First-principles data

crystal & space group & case & experimental value & method & remark & result \\
\hline
trigonal Pd$_3$TeSe$_5$ & #156 & lattice parameters set to Pt$_3$TeSe$_5$ values & - & r2SCAN+rVV10 & - & N(E) within ~0.2 eV of E$_F$ 0.406 states/eV per atom \\
trigonal In$_2$Ga$_2$SSe$_3$ & #156 & - & - & PBE+D3(BJ) & - & wavenumber of the lowest-lying optical phonon at the Brillouin zone centre (negative if imaginary) 19.95 1/cm \\
GeSi2O6 & C2 & - & - & LDA & - & electron effective mass m* 0.52 m_e \\
Sn2CO6 & C222 & - & - & LDA & - & electron effective mass m* 0.46 m_e \\
VNI & - & sheet, on the lattice of TaNI & - & PW91 & - & E$_{vac}$ − E$_F$ 5.69 eV \\
tetragonal CoNiSi$_4$ & #123 & +1.5% uniaxial strain parallel to [100] & - & PBE & - & N(E) within ~0.2 eV of E$_F$ 0.195 states/eV per atom; strain-induced change in total energy 1.746 meV/atom; uniaxial stress (+ tensile, − compressive) 3.062 GPa \\
thiogallate-type CdAl$_2$S$_4$ & - & - & - & r2SCAN & doubtful & hole conductivity effective mass (directional harmonic mean) 1.881 m_e \\
PtAuIn2Ge2 & R-3m & -1.6% uniaxial strain along [11-20] & - & SevenNet-l3i5 (machine-learned potential) & - & strain-induced change in total energy 0.598 meV/atom; uniaxial stress (+ tensile, − compressive) -0.529 GPa \\
orthorhombic CdHg$_3$STe$_3$ & #25 & +2.25% uniaxial strain parallel to [100] & - & PET-OMAD-S (machine-learned potential) & - & strain-induced change in total energy 1.762 meV/atom; uniaxial stress (+ tensile, − compressive) 0.794 GPa \\
spinel CdAl2O4 & Fd-3m & +1.6% uniaxial strain along [001], other dimensions held & - & LDA & - & electron effective mass m* 0.31 m_e \\
orthorhombic HfTaSiGe & #31 & - & - & PBE & - & N(E) within ~0.2 eV of E$_F$ 0.528 states/eV per atom \\
simple cubic Sb & - & - & - & r2SCAN & - & N(E) within ~0.2 eV of E$_F$ 0.458 states/eV per atom; mean Fermi velocity ⟨v$_F$⟩ 16.59 10⁵ m/s \\
Fe2Si3 & P-4c2 & - & - & r2SCAN+rVV10 & - & calculated minimum direct energy gap 0.327 eV \\
TiVO4 & P-421m & +3% biaxial strain in the (100) plane, other dimensions held & - & PBEsol & - & magnetization M 0.17 μ_B/atom \\
NbCo & Pm-3m & +0.5% uniaxial strain along [111] & - & PBEsol & - & magnetization M 0.00 μ_B/atom \\
Cd3SSe2 & Immm & - & - & PBE & - & heat of formation -0.49 eV per atom \\
cubic ZrCd$_3$ & #221 & - & - & r2SCAN+rVV10 & - & compression modulus 91 GPa \\
orthorhombic CaSrTi$_2$O$_6$ & #25 & lattice parameters set to CaSrHf$_2$O$_6$ values & - & r2SCAN+rVV10 & - & calculated E$_{gap}$ 2.46 eV \\
β′-AuZn & - & at a pressure of 8 GPa & - & PBE & - & N(E) within ~0.2 eV of E$_F$ 0.230 states/eV per atom; mean Fermi velocity ⟨v$_F$⟩ 14.91 10⁵ m/s \\
HfZr2N3 & P2/m & -0.75% biaxial strain in the (001) plane & - & PBE & - & cell length a 5.572 angstrom; lattice parameter b 3.209 angstrom; c-axis lattice parameter 7.990 angstrom; ρ$_{calc}$ 9.367 g/cm³; nearest-neighbor distance averaged over all atoms 2.268 angstrom; min. N–1NN distance 2.248 angstrom \\
trigonal HfSSe & #156 & +4.5% [0001]/[1$\bar{1}$00] shear strain & - & rev-vdW-DF2 & - & strain-induced change in total energy 1.545 meV/atom; shear stress 0.440 GPa \\
hexagonal LiFeN & #186 & - & - & GW (G0W0 from PBE) & - & calculated minimum direct energy gap 0.719 eV \\
TaW3S7Se & P3m1 & +1.5% shear strain between [1-100] and [0001] & - & PBE+D3(BJ) & - & nearest-neighbor distance averaged over all atoms 2.432 angstrom; min. Ta–1NN distance 2.445 angstrom; longest Ta bond length in the first coordination shell 2.448 angstrom \\
beta-WP$_2$ & - & +2.4% uniaxial strain parallel to [100] & - & PBE & - & N(E) within ~0.2 eV of E$_F$ 0.191 states/eV per atom \\
monoclinic ordered Ga$_{0.625}$Al$_{0.375}$N & #8 & - & - & PBE+D4 & - & calculated minimum direct energy gap 2.747 eV \\
L12 Co$_3$Pt & - & at a pressure of 20 GPa & - & r2SCAN & - & calculated E$_{gap}$ 0.00 eV \\
CoAg2Cu2 & R3m & +1.5% biaxial strain in the (0001) plane & - & EAM (force field) & - & V/N 14.4 Å3/atom \\
hexagonal WN & #194 & - & - & LAK & - & N(E) within ~0.2 eV of E$_F$ 0.373 states/eV per atom; mean Fermi velocity ⟨v$_F$⟩ 8.480 10⁵ m/s \\
monoclinic Mg$_2$CdZnSe$_4$ & #6 & - & - & r2SCAN+D3(BJ) & - & electron effective mass m* 0.18 m_e \\
Hg3Cd3Sb4 & P-42m & at 6 GPa & - & PBEsol & - & V/N 27.5 Å3/atom \\
Cr2F5 & C2/c & - & ordered moment = 2.66 μB (for Cr, 2 K, neutron powder diffraction) & PBEsol & - & largest on-site spin moment 2.923 μ_B \\
orthorhombic Ba$_2$TiSnO$_6$ & #25 & - & - & RPBE & - & calculated minimum direct energy gap 2.172 eV \\